DFT results

Calculations on distrontium silicate (space group P2₁/m) with DFT-PBEsol (remark: without LO-TO splitting) yield a highest-frequency Γ mode without LO–TO splitting of 898 1/cm. With SevenNet-0 (machine-learned potential), we obtain for L12 TiPt3 (space group Pm-3m) (remark: without LO-TO splitting) a highest-frequency Γ mode without LO–TO splitting of 130 1/cm. With DFT (r2SCAN), we obtain for indium orthovanadate-V (remark: without LO-TO splitting) a highest-frequency Γ mode without LO–TO splitting of 827 1/cm. When InVO4 (Cmcm) is measured, the highest zone-centre phonon is 918 cm⁻¹ (Raman). Calculations on CaAgSeCl (space group R3̄m) ((0001) plane strained biaxially by +3%, remaining dimensions unchanged) with r2SCAN+D3(BJ) (remark: without LO-TO splitting) yield a highest-frequency Γ mode without LO–TO splitting of 241 1/cm. With DFT (r2SCAN), we obtain for the magnesium cadmium selenide Mg₂Cd₃Se₅ (space group R3̄m) (shear strain of +5.4% between the [11̄00] and [112̄0] directions) (remark: without LO-TO splitting) a highest-frequency Γ mode without LO–TO splitting of 303 1/cm. Calculations on NbRuNiAl intermetallic (space group P4mm) with DFT-PBEsol (remark: without LO-TO splitting) yield a highest-frequency Γ mode without LO–TO splitting of 330 1/cm. Calculations on Al₅P₃BiSb (space group R3m) (shear strain of +3.6% between the [11̄00] and [0001] directions) with DFT-PBEsol (remark: without LO-TO splitting) yield a highest-frequency Γ mode without LO–TO splitting of 432 1/cm. With DFT (LDA), we obtain for Mo₂GaC MAX phase (remark: without LO-TO splitting) a highest-frequency Γ mode without LO–TO splitting of 639 1/cm. Calculations on K₂PF₅ (space group I4mm) with DFT-PBEsol (remark: without LO-TO splitting) yield a highest-frequency Γ mode without LO–TO splitting of 705 1/cm. Calculations on Ba₂PtGa intermetallic (space group R3m) with SevenNet-l3i5 (machine-learned potential) (remark: without LO-TO splitting) yield a highest-frequency Γ mode without LO–TO splitting of 148 1/cm. With DFT-PBEsol, we obtain for SrSnZnSb2 (space group Cmc21) (remark: without LO-TO splitting) a highest-frequency Γ mode without LO–TO splitting of 160 1/cm. Calculations on BaPbF6 (space group R-3) with DFT-PBEsol (remark: without LO-TO splitting) yield a highest-frequency Γ mode without LO–TO splitting of 497 1/cm. Calculations on the gold tin antimonide AuSnSb₂ (space group Cmmm) with DFT (LDA) (remark: without LO-TO splitting) yield a highest-frequency Γ mode without LO–TO splitting of 145 1/cm. Calculations on LiCuGa₂Se₂S₂ (space group C2) (-2.4% isotropic strain within the (010) plane) with hybrid DFT (HSE06) (remark: without LO-TO splitting) yield a highest-frequency Γ mode without LO–TO splitting of 414 1/cm. With DFT-PBEsol, we obtain for Ta2Nb (space group I4/mmm) (remark: without LO-TO splitting) a highest-frequency Γ mode without LO–TO splitting of 183 1/cm. Calculations on BaCaOTe (space group P6₃mc) with DFT-PBEsol (remark: without LO-TO splitting) yield a highest-frequency Γ mode without LO–TO splitting of 539 1/cm. With DFT (r2SCAN), we obtain for Ga₃BP₄ (space group P4̄m2) (+2.25% isotropic strain within the (001) plane) (remark: without LO-TO splitting) a highest-frequency Γ mode without LO–TO splitting of 629 1/cm. Calculations on W₂Mo₂S₇Se (space group P3m1) (+1.5% isotropic strain within the (0001) plane) with r2SCAN+D3(BJ) (remark: without LO-TO splitting) yield a highest-frequency Γ mode without LO–TO splitting of 464 1/cm. With DFT (r2SCAN), we obtain for BeZn3Se4 (space group Pm) (remark: without LO-TO splitting) a highest-frequency Γ mode without LO–TO splitting of 470 1/cm. Calculations on Pt₃Pd intermetallic (space group I4/mmm) ((001) plane strained biaxially by +3%, remaining dimensions unchanged) with DFT-PBEsol (remark: without LO-TO splitting) yield a highest-frequency Γ mode without LO–TO splitting of 180 1/cm. Calculations on AsOF (space group P2₁) with HSE06+D3(BJ) (remark: without LO-TO splitting) yield a highest-frequency Γ mode without LO–TO splitting of 830 1/cm. With DFT-PBEsol, we obtain for Nb₃Mn₂Fe intermetallic (space group P4/mmm) (remark: without LO-TO splitting) a highest-frequency Γ mode without LO–TO splitting of 267 1/cm. Calculations on the cadmium mercury sulfide Cd₃Hg₂S₅ (space group R3m) (-1% uniaxial deformation along [0001]) with SevenNet-l3i5+D3(BJ) (machine-learned potential) (remark: without LO-TO splitting) yield a highest-frequency Γ mode without LO–TO splitting of 290 1/cm. With DFT-PBEsol, we obtain for the niobium tungsten titanium carbide Nb₂WTiC₄ (space group P3m1) (remark: without LO-TO splitting) a highest-frequency Γ mode without LO–TO splitting of 711 1/cm. Calculations on Sn₂Si₃Ge₃ (space group Pm) (+1% uniaxial deformation along [001]) with SevenNet-0 (machine-learned potential) (remark: without LO-TO splitting) yield a highest-frequency Γ mode without LO–TO splitting of 340 1/cm. With MACE-MPA-0 (machine-learned potential), we obtain for RbAgH₂Br₄ (space group I222) (remark: without LO-TO splitting) a highest-frequency Γ mode without LO–TO splitting of 723 1/cm. Calculations on Zn₂Sn₂As₃Sb (space group C2) (-1.6% isotropic strain within the (001) plane) with DFT (r2SCAN) (remark: without LO-TO splitting) yield a highest-frequency Γ mode without LO–TO splitting of 236 1/cm. Calculations on 1T-platinum ditelluride (+1% strain along [112̄0], no Poisson relaxation) with PET-OMat-S (machine-learned potential) (remark: without LO-TO splitting) yield a highest-frequency Γ mode without LO–TO splitting of 169 1/cm. With HSE12, we obtain for the indium nitride In₂N (space group P6₃mc) (remark: without LO-TO splitting) a highest-frequency Γ mode without LO–TO splitting of 357 1/cm. Calculations on AgNaSn2I6 (space group R3) with DFT-PBEsol (remark: without LO-TO splitting) yield a highest-frequency Γ mode without LO–TO splitting of 141 1/cm. With hybrid DFT (HSE06), we obtain for ZrIrCu intermetallic (space group Cmcm) (20 GPa) (remark: without LO-TO splitting) a highest-frequency Γ mode without LO–TO splitting of 277 1/cm. Calculations on L12 Pt₃Ge with DFT-PBEsol (remark: without LO-TO splitting) yield a highest-frequency Γ mode without LO–TO splitting of 182 1/cm.